Calculated properties

Compound, Space group, experiment, Functional, Result
IrZr3Te3, "P6_3/m, #176", -, PBEsol, "mean linear thermal expansion coefficient at 300 K (full QHA, PBEsol) 5.9 10⁻⁶/K; proportion of the expansion from γ > 0 modes offset by γ < 0 modes at 300 K in PBEsol 26 %"
Zn2CaSi2, "I4/mmm, #139", -, PBEsol, "mean linear thermal expansion coefficient at 300 K (full QHA, PBEsol) 17.4 10⁻⁶/K; proportion of the expansion from γ > 0 modes offset by γ < 0 modes at 300 K in PBEsol 0.0 %"
SmPaP2, R-3m, -, PBEsol, "mean linear thermal expansion coefficient at 300 K (full QHA, PBEsol) 7.4 10⁻⁶/K; proportion of the expansion from γ > 0 modes offset by γ < 0 modes at 300 K in PBEsol 0.0 %; magnitude of the PBEsol mean coefficient of linear thermal expansion αL at 300 K 7.2 10⁻⁶/K"
Hf4Zr4N, P-3m1, -, "PBEsol, fully quasi-harmonic", "mean linear thermal expansion coefficient at 300 K (full QHA, PBEsol) 7.3 10⁻⁶/K"
Rh2ZrP2, "P-3m1, #164", -, PBEsol, "mean linear thermal expansion coefficient at 300 K (full QHA, PBEsol) 8.2 10⁻⁶/K; proportion of the expansion from γ > 0 modes offset by γ < 0 modes at 300 K in PBEsol 0.0 %; magnitude of the PBEsol mean coefficient of linear thermal expansion αL at 300 K 7.8 10⁻⁶/K"
Mo3P (trimolybdenum phosphide), "I-42m, #121", -, PBEsol, "mean linear thermal expansion coefficient at 300 K (full QHA, PBEsol) 6.5 10⁻⁶/K; proportion of the expansion from γ > 0 modes offset by γ < 0 modes at 300 K in PBEsol 0.0 %"
rock-salt ScP, Fm-3m, -, "PBEsol, fully quasi-harmonic", "mean linear thermal expansion coefficient at 300 K (full QHA, PBEsol) 9.6 10⁻⁶/K"
LiRbS, "P4/nmm, #129", -, "PBEsol, fully quasi-harmonic", "mean linear thermal expansion coefficient at 300 K (full QHA, PBEsol) 35.5 10⁻⁶/K"
Ga5Ni7Nb2, "P-3m1, #164", -, PBEsol, "mean linear thermal expansion coefficient at 300 K (full QHA, PBEsol) 14.5 10⁻⁶/K; proportion of the expansion from γ > 0 modes offset by γ < 0 modes at 300 K in PBEsol 0.0 %; PBEsol product Bα_L² of the 0 K bulk modulus and the squared mean linear expansivity at 300 K 31.4 J/(m³ K²)"
KLaO2, Fd-3m, -, PBEsol, "mean linear thermal expansion coefficient at 300 K (full QHA, PBEsol) 14.7 10⁻⁶/K; proportion of the expansion from γ > 0 modes offset by γ < 0 modes at 300 K in PBEsol 2 %"
Ni2BaGe2, "Pnma, #62", -, PBEsol, "mean linear thermal expansion coefficient at 300 K (full QHA, PBEsol) 12.6 10⁻⁶/K; proportion of the expansion from γ > 0 modes offset by γ < 0 modes at 300 K in PBEsol 0.0 %"
Ti3NaN4, "C2/m, #12", -, "PBEsol, fully quasi-harmonic", "mean linear thermal expansion coefficient at 300 K (full QHA, PBEsol) 13.4 10⁻⁶/K"
Hf5Si3N, "P6_3/mcm, #193", -, PBEsol, "mean linear thermal expansion coefficient at 300 K (full QHA, PBEsol) 7.7 10⁻⁶/K; proportion of the expansion from γ > 0 modes offset by γ < 0 modes at 300 K in PBEsol 0.0 %; mismatch in average coefficient of linear thermal expansion (CLTE) between 300 and 1000 K against a reference of 8 × 10⁻⁶/K (PBEsol) 0.2 10⁻⁶/K"
La2Sr2Sb3, "I2_13, #199", -, PBEsol, "mean linear thermal expansion coefficient at 300 K (full QHA, PBEsol) 14.4 10⁻⁶/K; proportion of the expansion from γ > 0 modes offset by γ < 0 modes at 300 K in PBEsol 0.0 %"
AlCuLi, "P-62m, #189", -, "PBEsol, fully quasi-harmonic", "mean linear thermal expansion coefficient at 300 K (full QHA, PBEsol) 21.8 10⁻⁶/K"
CrB-type zirconium monosilicide, -, ZrSi (phase not stated): linear thermal expansion coefficient = 8.3 10⁻⁶/K, "PBEsol, fully quasi-harmonic", "mean linear thermal expansion coefficient at 300 K (full QHA, PBEsol) 7.5 10⁻⁶/K"
NaCl-type holmium phosphide, -, -, "PBEsol, fully quasi-harmonic", "mean linear thermal expansion coefficient at 300 K (full QHA, PBEsol) 9.3 10⁻⁶/K"
Pd3Pb2Se2, R-3m, -, "PBEsol, fully quasi-harmonic", "mean linear thermal expansion coefficient at 300 K (full QHA, PBEsol) 19.3 10⁻⁶/K"
B1 lanthanum phosphide, -, -, PBEsol, "mean linear thermal expansion coefficient at 300 K (full QHA, PBEsol) 9.1 10⁻⁶/K; proportion of the expansion from γ > 0 modes offset by γ < 0 modes at 300 K in PBEsol 1 %"
OsTh2Ge2, "C2/m, #12", -, "PBEsol, fully quasi-harmonic", "mean linear thermal expansion coefficient at 300 K (full QHA, PBEsol) 11.5 10⁻⁶/K"
Au4Hg2Tl, R-3m, -, "PBEsol, fully quasi-harmonic", "mean linear thermal expansion coefficient at 300 K (full QHA, PBEsol) 35.5 10⁻⁶/K"
ZrGe, Cmcm, -, PBEsol, "mean linear thermal expansion coefficient at 300 K (full QHA, PBEsol) 9.8 10⁻⁶/K; absolute ratio of negative- to positive-Grüneisen mode contributions to thermal expansion at 300 K (PBEsol) 0.0 %"
alpha-lithium gallate, -, "LiGaO2 (Pna21): linear thermal expansion coefficient = 21.1 10⁻⁶/K (along b, 293 to 1423 K, high-temperature X-ray powder diffraction)", "PBEsol, fully quasi-harmonic", "mean linear thermal expansion coefficient at 300 K (full QHA, PBEsol) 17.3 10⁻⁶/K"
DyMg5CuAg3, P4mm, -, PBEsol, "mean linear thermal expansion coefficient at 300 K (full QHA, PBEsol) 23.5 10⁻⁶/K; proportion of the expansion from γ > 0 modes offset by γ < 0 modes at 300 K in PBEsol 0.0 %; mismatch between the PBEsol mean linear thermal expansion coefficient at 300 K and 21 × 10⁻⁶ K⁻¹ 0.3 10⁻⁶/K"